Task: estimate the PBEsol result for BeSiAs2 in Pna2_1, #33.
Answer: lowest optical phonon at the zone centre (negative if imaginary) 81.22 cm⁻¹

Q: What does LDA give for Nb2YLaO8 in I-4, #82 (remark: doubtful: it includes the strain energy of another functional's geometry)?
A: The formation energy is -3.5 eV per atom.

In the lab, unstrained SiC (R3m) shows a volume of 10.33 Å³/atom (diffraction).
Q: What does HSE06 give for SiC in C2/m (-3.6% uniaxial strain along [100])?
A: The volume is 10 Å³ per atom.

Task: estimate the HSE12 result for Mg5CaAs4 in P-3m1, #164 (-3% equibiaxial strain in (10-10)).
Answer: calculated band gap 1.6 eV

Experiment gives CdSe (P63mc) a volume of 28.05 Å³/atom (diffraction).
Task: estimate the SCAN+rVV10 result for cubic cadmium(II) selenide in F-43m, #216.
Answer: volume 28 Å³ per atom

Task: estimate the LDA result for Pt4MgY3Sb4 in P-43m, #215.
Answer: density of states within about 0.4 eV of the Fermi level 0.287 states/eV per atom and energy of mixing from MgPtSb and YPtSb in the F-43m structure 25.98 meV/atom

Q: What does PBEsol give for ScNbO4 in I41/a?
A: The hole mass (harmonic mean over directions) is 1.695 m_e and the energy relative to the P2/c structure is 26.88 meV/atom.

In experiments on unstrained WP2 (Cmc21), the band gap is 0 eV (a metal, no gap).
Q: What does HSEsol give for alpha-tungsten diphosphide (under uniaxial strain of +3% in the [100] direction)?
A: The calculated band gap is 0.0 eV.

Task: estimate the PET-OMat-S (machine-learned potential) result for MoW2Nb3 in P2/m, #10 (under uniaxial strain of +0.75% in the [001] direction).
Answer: lowest optical phonon at the zone centre (negative if imaginary) 101.1 cm⁻¹

Q: What does r2SCAN give for Ga3Al2N5 in I-4m2 (at 6 GPa)?
A: The volume is 11 Å³ per atom.

Task: estimate the optPBE-vdW result for IrTaSi2 in Pmc2_1, #26.
Answer: density of states within about 0.2 eV of the Fermi level 0.319 states/eV per atom

Measurements on PtS (P42/mmc) at ambient pressure find a volume of 18.36 Å³/atom (diffraction).
Q: What does HSEsol give for PtS in P42/mmc (at 3 GPa)?
A: The volume is 18 Å³ per atom.

Task: estimate the r2SCAN result for SrCuBi in I41md.
Answer: formation energy -0.6 eV per atom

Task: estimate the r2SCAN result for Ba3Fe2S6 in I4/mmm (remark: not the ground state).
Answer: lowest optical phonon at the zone centre (negative if imaginary) 43.39 cm⁻¹

Q: What does SevenNet-l3i5 (machine-learned potential) give for Zr3CN in R-3?
A: The volume is 15 Å³ per atom.

Q: What does PET-OMat-S (machine-learned potential) give for KHClI in Pm, #6?
A: The shear modulus (Hill average) is 3.13 GPa, the Young's modulus (Hill average) is 8.07 GPa, the Poisson's ratio (Hill average) is 0.290, the longitudinal speed of sound in a polycrystal is 2.214 km/s, the transverse speed of sound in a polycrystal is 1.204 km/s and the elastic Debye temperature is 118.0 K.

Task: estimate the PBEsol+DMFT result for 2H-molybdenum(IV) telluride.
Answer: largest lasting moment of a d shell in the paramagnet 0.000 μB and largest instantaneous moment of a d shell 1.787 μB

Q: What does r2SCAN give for ZrMg2O4 in Pbam, #55?
A: The volume is 11 Å³ per atom.

Q: What does LDA give for CoYLa in Immm, #71?
A: The formation energy is -0.1 eV per atom.

Task: estimate the SevenNet-l3i5 (machine-learned potential) result for TaTiK2O6 in Fm-3m, #225.
Answer: longitudinal speed of sound in a polycrystal 7.172 km/s, transverse speed of sound in a polycrystal 3.948 km/s and elastic Debye temperature 559.8 K

Q: What does r²SCAN+D4+SOC give for Ca3NSb in P63/mmc?
A: The hole mass (harmonic mean over directions) is 0.211 m_e.

Task: estimate the HSE06 result for KRbBr2 in Fm-3m, #225.
Answer: calculated smallest direct gap 5.286 eV

Task: estimate the r2SCAN result for NbWTa2 in F-43m, #216.
Answer: density of states within about 0.2 eV of the Fermi level 1.023 states/eV per atom, mean Fermi velocity 6.262 10⁵ m/s, shear modulus (Hill average) 64.83 GPa, Young's modulus (Hill average) 177.2 GPa, elastic constant C11 323.3 GPa and elastic constant C12 171.7 GPa

Task: estimate the MACE-MPA-0 (machine-learned potential) result for SrNiAuAg in R3m.
Answer: shear modulus (Hill average) 20.60 GPa, Young's modulus (Hill average) 54.04 GPa, elastic constant C11 97.10 GPa, elastic constant C12 42.21 GPa, elastic constant C13 22.25 GPa and elastic constant C33 72.34 GPa

Q: What does BEEF-vdW give for Y4AsP2Se in P2/m, #10 (-1.5% equibiaxial strain in (001))?
A: The density of states within about 0.2 eV of the Fermi level is 0.224 states/eV per atom, the energy relative to the unstrained cell is 5.226 meV/atom and the mean in-plane stress, positive in tension is -2.371 GPa.

Q: What does PBEsol give for ScRh2NiB in P4/mmm (+3% biaxial strain in the (110) plane)?
A: The lowest optical phonon at the zone centre (negative if imaginary) is 88.89 cm⁻¹.

Q: What does HSE06 give for ZnAgMg in I4mm, #107 (remark: doubtful: it includes the strain energy of another functional's geometry)?
A: The formation energy is -0.1 eV per atom.

Q: What does r²SCAN+D4 give for Lu2Ba2O5 in P4/mmm, #123 (-3% equibiaxial strain in (001))?
A: The energy relative to the unstrained cell is 24.15 meV/atom and the mean in-plane stress, positive in tension is -7.599 GPa.

Task: estimate the HSE06 result for ScAgZnAl in F-43m (+3% biaxial strain in the (001) plane) (remark: doubtful: the average over energy may be far from the value at the Fermi level itself, and can even change the other way).
Answer: density of states within about 0.2 eV of the Fermi level 0.294 states/eV per atom

Task: estimate the r2SCAN result for CrNaCsCl6 in P312, #149.
Answer: magnetic moment 0.2 μB per atom

Q: What does mBJ give for Sc2MgO4 in R3m, #160?
A: The hole mass (harmonic mean over directions) is 3.629 m_e.

Task: estimate the HSE06 result for VSe4 in P4/mcc, #124.
Answer: formation energy -0.4 eV per atom